formula & symmetry & case & functional & remark & result & expt. \\
\hline
monoclinic In$_{2}$GaYN$_{4}$ & No. 6 & uniaxial [001] strain of +1% & DFT (LDA) & - & reciprocal of the direction-averaged inverse hole effective mass 1.875 m_0 & - \\
trigonal Ag$_{5}$Pb$_{2}$O$_{6}$ & No. 162 & -0.5% (11$\bar{2}$0) biaxial strain & DFT-PBE & - & atomic volume 15.8 Å³ per atom & unstrained Ag5Pb2O6 (P-31m): volume = 15.13 Å³/atom (diffraction) \\
w-boron nitride & No. 186 & - & GW (G0W0 from PBE) & - & computed band gap 6.72 eV & BN (phase not stated): band gap = 5.9 eV (298 K) \\
zinc-blende Sn$_{0.5}$Ge$_{0.5}$ & - & at 1 gigapascals & GFN1-xTB (tight binding) & without LO-TO splitting & highest-frequency Γ mode without LO–TO splitting 235 1/cm & - \\
rhombohedral Mg$_{2}$SnSiO$_{6}$ & No. 146 & +3% (0001) biaxial strain & LDA (VWN) & - & computed smallest valence-to-conduction band gap at the same k-point 2.825 eV & - \\
Pd6AlBBi & P-6 & -3.6% uniaxial strain along [0001] & DFT-r2SCAN & - & avg. transverse strain ε$_{T}$ 1.441 % & - \\
AlB2-type tungsten diboride & No. 191 & - & DFT-PBEsol & without LO-TO splitting & highest-frequency Γ mode without LO–TO splitting 860 1/cm & - \\
monoclinic WMo$_{7}$Ir$_{5}$Pt$_{3}$ & No. 6 & uniaxial [001] strain of -1% & DFT-PBE & - & DOS within ~0.4 eV of E$_{F}$ 0.591 states/eV per atom & - \\
WRe7 & Pmmm & +3% uniaxial strain along [100] & SevenNet-0 (machine-learned potential) & - & atomic volume 15.2 Å³ per atom & - \\
HfTi6C2N5 & R3m & - & MACE-MPA-0 (machine-learned potential) & without LO-TO splitting & highest-frequency Γ mode without LO–TO splitting 679 1/cm & - \\
orthorhombic CdHgPCl & No. 25 & -1.2% (010) biaxial strain & DFT-PBE & - & largest Hg–ligand distance in the first coordination shell 2.443 angstrom; out-of-plane strain normal to (010) 0.424 % & - \\
rhombohedral Rb$_{2}$SeCl$_{3}$I$_{3}$ & No. 160 & at 2 gigapascals & PBE+D3(BJ) & doubtful & CBM effective mass 0.31 m_0 & - \\
tetragonal MgAl$_{2}$ZrO$_{6}$ & No. 123 & - & SevenNet-0 (machine-learned potential) & without LO-TO splitting & highest-frequency Γ mode without LO–TO splitting 872 1/cm & - \\
GeSiO4 & F-43m & on the lattice of HfSiO4 & DFT-PBE & - & computed band gap 1.41 eV & - \\
trigonal TaWSe$_{4}$ & No. 164 & -0.5% (0001) biaxial strain & rev-vdW-DF2 & - & atomic volume 21.2 Å³ per atom & - \\
C40 tantalum disilicide & No. 180 & - & r2SCAN+SOC & - & atomic volume 14.4 Å³ per atom & volume = 14.47 Å³/atom (diffraction) \\
VRuSi & F-43m & - & DFT (LDA) & without LO-TO splitting & highest-frequency Γ mode without LO–TO splitting 299 1/cm & - \\
trigonal In$_{2}$GaAl$_{3}$N$_{6}$ & No. 156 & - & DFT-PBE & - & elastic constant C$_{13}$ 87.72 GPa; elastic constant C$_{33}$ 327.6 GPa; elastic constant C$_{44}$ 69.21 GPa; Hill-averaged Poisson ratio 0.277; empirically estimated Vickers hardness 12.63 GPa; longitudinal sound speed in the polycrystalline material 7.273 km/s & - \\
trigonal HgZn$_{3}$Se$_{2}$Te$_{2}$ & No. 156 & - & Stillinger-Weber (force field) & - & lowest q = 0 optical phonon frequency ν$_{opt}$ (minus sign if imaginary) 35.46 1/cm & - \\
trigonal AgCuIn$_{2}$ & No. 156 & - & MACE-MPA-0 (machine-learned potential) & - & atomic volume 20.4 Å³ per atom & - \\
tetragonal potassium pertechnetate (KTcO$_{4}$) & No. 88 & at 3 gigapascals & BLYP & - & CBM effective mass 2.46 m_0 & - \\
WMoSe4 & - & sheet, +4% biaxial strain in its plane & DFT-PBE & - & average nearest-neighbor distance 2.570 angstrom; z$_{max}$ − z$_{min}$ of the atomic positions 3.260 angstrom; shortest Mo–neighbor distance in the first coordination shell 2.573 angstrom; largest Mo–ligand distance in the first coordination shell 2.582 angstrom & - \\
tetragonal chromium arsenate (CrAsO$_{4}$) & No. 82 & cell parameters taken from AlAsO$_{4}$ & DFT-PBE & - & lowest q = 0 optical phonon frequency ν$_{opt}$ (minus sign if imaginary) -565.1 1/cm & - \\
ordered WSe$_{1.5}$S$_{0.5}$ & - & 2D form, in-plane ε$_{xx}$ = ε$_{yy}$ = -1% & DFT-PBE & - & computed smallest valence-to-conduction band gap at the same k-point 1.660 eV & - \\
rutile vanadium dioxide & - & spin-restricted & WC & - & DOS within ~0.4 eV of E$_{F}$ 0.759 states/eV per atom; energy relative to the ferromagnetically initialized configuration 76.22 meV per V atom & - \\
rhombohedral Li$_{2}$ZrWO$_{6}$ & No. 146 & - & HSEsol & - & computed band gap 4.44 eV & - \\
Al2O3 & R-3 & +2% uniaxial strain along [0001] & DFT-PBEsol & doubtful & reciprocal of the direction-averaged inverse hole effective mass 2.071 m_0 & - \\
SiO2 & C2 & - & PET-OMAD-S (machine-learned potential) & - & atomic volume 17.3 Å³ per atom & SiO2 (P3221): volume = 12.54 Å³/atom (diffraction) \\
trigonal ordered Cd$_{0.25}$Zn$_{0.75}$O & No. 156 & uniaxial [0001] strain of +3% & HSE06@PBE & - & computed smallest valence-to-conduction band gap at the same k-point 1.645 eV & Cd0.25Zn0.75O (alloy, P63mc): band gap = 2.46 eV (film, near-band-edge luminescence) \\
epsilon-FeSi & P213 & -4.5% uniaxial strain along [111] & DFT-r2SCAN & without LO-TO splitting & highest-frequency Γ mode without LO–TO splitting 536 1/cm & unstrained FeSi (cubic B20, P213): highest zone-centre phonon = 454 cm⁻¹ (single crystal, 4 K, far-infrared reflectivity) \\
hexagonal Hf$_{3}$Si$_{3}$N$_{8}$ & No. 174 & - & DFT-r2SCAN & - & CBM effective mass 0.44 m_0 & - \\
trigonal InAl$_{2}$N$_{3}$ & No. 156 & - & HSE06@PBE & - & computed band gap 2.30 eV & - \\